{"formula": "cubic NbMn4Co", "sg": "F-43m", "xc": "LDA", "density of states within about 0.2 eV of the Fermi level [states/eV per atom]": 0.899, "largest spin moment on one atom [μB]": 0.001}
{"formula": "Ti5Mg2", "sg": "C2/m", "xc": "r2SCAN", "volume [Å³ per atom]": 18}
{"formula": "cubic TiIrCuIn", "sg": "F-43m", "case": "under biaxial strain of +0.8% in the (111) plane", "xc": "r2SCAN", "lattice constant a [Å]": 6.307, "density [g/cm³]": 11.08, "mean distance to the nearest neighbour [Å]": 2.691, "shortest distance from Cu to its first shell of neighbours [Å]": 2.698, "longest distance from Cu to its first shell of neighbours [Å]": 2.742, "strain normal to the (111) plane [%]": -0.735}
{"formula": "hexagonal LaTiZr6", "sg": "P-6m2", "xc": "r2SCAN", "volume [Å³ per atom]": 24}
{"formula": "orthorhombic InB6N4P3", "sg": "Imm2", "xc": "PBEsol", "volume [Å³ per atom]": 9}
{"formula": "tetragonal FeRh2In3", "sg": "P4/mmm", "xc": "SCAN", "remark": "not the ground state", "density of states within about 0.2 eV of the Fermi level [states/eV per atom]": 0.479, "spin polarisation near the Fermi level [%]": -24.16, "largest spin moment on one atom [μB]": 2.375}
{"formula": "orthorhombic MgNi2", "sg": "Pnma", "case": "using the MgPd2 cell parameters", "xc": "HSE06", "magnetic moment [μB per atom]": 0.6}
{"formula": "hexagonal Mg3La3Pt2Pd", "sg": "P-62m", "case": "under biaxial strain of +1% in the (0001) plane", "xc": "HSE06", "density of states within about 0.2 eV of the Fermi level [states/eV per atom]": 0.615}
{"formula": "Ta2Nb3Te4", "sg": "Cm", "xc": "optPBE-vdW", "remark": "doubtful: it includes the strain energy of another functional's geometry", "formation energy [eV per atom]": -0.2}
{"formula": "AuCl3", "sg": "P21/c", "xc": "r2SCAN+D3(BJ)", "lattice constant a [Å]": 6.458, "lattice constant c [Å]": 6.328, "density [g/cm³]": 4.864, "mean distance to the nearest neighbour [Å]": 2.283, "β of the conventional cell [°]": 112.6, "shortest distance from Cl to its first shell of neighbours [Å]": 2.258, "experiment": "a = 6.57, b = 11.04, c = 6.44 Å (X-ray cell quoted from Acta Cryst. 11, on the paper's own axes), density = 4.67 g/cm³"}
{"formula": "RuPtP", "sg": "F-43m", "xc": "r2SCAN", "volume [Å³ per atom]": 14}
{"formula": "NiMoO4", "sg": "Cmcm", "case": "spins 90° spiral", "xc": "PBEsol", "mean distance to the nearest neighbour [Å]": 1.807}
{"formula": "Hg2Ge2PAs3", "sg": "Pc", "xc": "SevenNet-l3i5 (machine-learned potential)", "transverse speed of sound in a polycrystal [km/s]": 1.694, "elastic Debye temperature [K]": 192.1}
{"formula": "rhombohedral Te2Se", "sg": "R3m", "xc": "GW (G₀W₀@r2SCAN)", "calculated smallest direct gap [eV]": 0.998}
{"formula": "rhombohedral Mn6Te5S", "sg": "R3", "case": "+1.6% axial strain in the [11-20] direction", "xc": "HSE06", "calculated smallest direct gap [eV]": 1.671, "largest spin moment on one atom [μB]": 4.557, "energy relative to the unstrained cell [meV/atom]": 1.263, "uniaxial stress, positive in tension [GPa]": 1.050}
{"formula": "ZrPdAuIn", "sg": "F-43m", "xc": "SCAN", "volume [Å³ per atom]": 18}
{"formula": "tetragonal CuFe6Ni7", "sg": "P4/mmm", "case": "1.5 GPa", "xc": "r2SCAN", "lattice constant a [Å]": 2.511, "lattice constant c [Å]": 24.56, "density [g/cm³]": 8.681, "mean distance to the nearest neighbour [Å]": 2.494, "mean distance from the Cu site to its 12 nearest neighbours [Å]": 2.499}
{"formula": "trigonal ordered HfSe0.5S0.5", "sg": "P-3m1", "xc": "MACE-MPA-0 (machine-learned potential)", "shear modulus (Hill average) [GPa]": 80.99, "Young's modulus (Hill average) [GPa]": 205.2, "elastic constant C11 [GPa]": 241.3, "elastic constant C12 [GPa]": 90.23, "elastic constant C13 [GPa]": 111.3, "elastic constant C33 [GPa]": 213.6}
{"formula": "trigonal Ca2MnI6", "sg": "P-31m", "case": "1 GPa", "xc": "CAM-B3LYP", "largest spin moment on one atom [μB]": 4.531}
{"formula": "hexagonal MgSc2HfO6", "sg": "P-6m2", "xc": "vdW-DF-cx", "remark": "doubtful: it includes the strain energy of another functional's geometry", "formation energy [eV per atom]": -3.4}
{"formula": "Bi2Au2Sn", "sg": "P3m1", "xc": "PBEsol", "remark": "doubtful: it relaxed to a cell whose proportions differ from the given one's by over 8%", "formation energy [eV per atom]": 0.0}
{"formula": "orthorhombic MgCdHg2Se4", "sg": "Pmm2", "xc": "r2SCAN", "formation energy [eV per atom]": -0.7}
{"formula": "monoclinic Ta5Ag", "sg": "C2/m", "xc": "HSE06", "formation energy [eV per atom]": 0.1}
{"formula": "HP1-silicon disulfide", "sg": "P2_1/c", "case": "applied [010]–[100] shear of +2.4%", "xc": "GW (G₀W₀@r2SCAN)", "calculated band gap [eV]": 5.0}